DFT results

MnFeCoSn in F-43m / DFT-PBE / mean density of states in a window of roughly ±0.2 eV centred on EF 0.789 states/eV per atom / Fermi-surface average of vF 1.662 10⁵ m/s / spin polarization around the Fermi energy 70.65 % / max. atomic spin moment ms 2.775 μB
TaPtSe₄ in P2/m, under 1 GPa / PBE+D3(BJ) / mean density of states in a window of roughly ±0.2 eV centred on EF 0.570 states/eV per atom
Fe₂PdMn in P3m1, ε_biax = +1% in the (0001) plane / rVV10 (remark: not the ground state; doubtful) / mean density of states in a window of roughly ±0.2 eV centred on EF 1.237 states/eV per atom / Fermi-surface average of vF 2.540 10⁵ m/s / spin polarization around the Fermi energy -19.48 % / max. atomic spin moment ms 2.605 μB / energy difference ΔE with respect to the unstrained lattice -13.67 meV/atom / average in-plane stress (tensile positive) 1.532 GPa
NbTa₂CN₂ in P6̄m2 / AM05 / mean density of states in a window of roughly ±0.2 eV centred on EF 0.391 states/eV per atom
Ag₃Au₃Bi₂ in Pm, under 1.5 GPa / DFT (LDA) / mean density of states in a window of roughly ±0.2 eV centred on EF 0.351 states/eV per atom
Li2PtGa in F-43m / DFT-PBE / mean density of states in a window of roughly ±0.2 eV centred on EF 0.346 states/eV per atom / Fermi-surface average of vF 8.503 10⁵ m/s
Sr₂MgReS₆ in I4/m / DFT-PBE / mean density of states in a window of roughly ±0.2 eV centred on EF 0.443 states/eV per atom / spin polarization around the Fermi energy 46.22 % / max. atomic spin moment ms 0.619 μB / total energy with respect to the Fm3̄m structure -75.72 meV/atom
SnCuO₂, freestanding sheet, uniaxial strain of +1.6% parallel to the shortest primitive vector / DFT-PBEsol (remark: doubtful) / mean density of states in a window of roughly ±0.2 eV centred on EF 0.278 states/eV per atom
KGdCr2O6 in P4/mmm, -4.5% biaxial strain in the (001) plane / DFT-PBE / mean density of states in a window of roughly ±0.2 eV centred on EF 0.632 states/eV per atom / spin polarization around the Fermi energy 98.47 % / max. atomic spin moment ms 6.791 μB / energy difference ΔE with respect to the unstrained lattice 40.32 meV/atom / average in-plane stress (tensile positive) -12.73 GPa
rock-salt TiC in Fm-3m / DFT-PBE / mean density of states in a window of roughly ±0.2 eV centred on EF 0.150 states/eV per atom / Voigt–Reuss–Hill shear modulus 182.0 GPa / VRH Young's modulus 440.2 GPa / elastic tensor component C11 517.5 GPa / elastic tensor component C12 119.5 GPa / elastic tensor component C44 171.5 GPa [expt.: shear modulus = 182 GPa (cubic, polycrystal, 293 K, isotropic average from single-crystal data), Young's modulus = 448 GPa (cubic), C11 = 513 GPa (single crystal, 298 K), C12 = 113 GPa, C44 = 178 GPa (halite, single crystal)]
CoNi3Ge4 in Pm / DFT-PBEsol / mean density of states in a window of roughly ±0.2 eV centred on EF 0.333 states/eV per atom
Au₅Cl₃Br₂ in Immm / PBE+rVV10L+U / mean density of states in a window of roughly ±0.2 eV centred on EF 0.198 states/eV per atom
B11 TiCu, under 16 GPa / DFT (LDA) / mean density of states in a window of roughly ±0.2 eV centred on EF 0.549 states/eV per atom / Fermi-surface average of vF 4.196 10⁵ m/s
Al₂B₂N₃P in P3m1 / PBE+D3(BJ) / mean density of states in a window of roughly ±0.2 eV centred on EF 0.069 states/eV per atom
PtCu₆ in R3̄m, under 5 GPa / DFT-PBEsol / mean density of states in a window of roughly ±0.2 eV centred on EF 0.320 states/eV per atom
PdNb₂Te₆, freestanding sheet / rev-vdW-DF2 / mean density of states in a window of roughly ±0.2 eV centred on EF 0.285 states/eV per atom